Calculated properties

[HSE06] tetragonal AuRbCl2 (space group I4/mcm, tetragonal): calculated band gap = 3.89 eV
[HSE06] orthorhombic ScLaO3: calculated band gap = 5.87 eV [experiment: band gap 6.0 eV (onset of optical conductivity)]
[PBE] cubic CoSeS (space group P213, cubic): calculated band gap = 0.00 eV
[evGW0] rhombohedral BaLiP7 (space group R3m, rhombohedral): calculated band gap = 2.61 eV
[HSE06] tetragonal TlCs2Cl5 (space group P4/mmm, tetragonal): calculated band gap = 2.81 eV
[r2SCANh] cubic SnMgCa (space group F-43m, cubic): calculated band gap = 1.19 eV
[HSE06] trigonal Ag2K5Se2Cl3 (space group P-3m1, trigonal): calculated band gap = 1.42 eV
[r2SCANh] trigonal MgLi2S2 (space group P3m1, trigonal): calculated band gap = 4.45 eV
[r2SCAN+U] monoclinic FeNi4O5 (space group C2/m, monoclinic): calculated band gap = 1.89 eV
[r²SCAN] MnZnAs (space group P4/nmm): calculated band gap = 0.00 eV
[r²SCAN] cubic InLaCs2Cl6 (space group Fm-3m, cubic): calculated band gap = 3.28 eV
[r²SCAN] rhombohedral Fe2Y3S8 (space group R-3m, rhombohedral): calculated band gap = 0.00 eV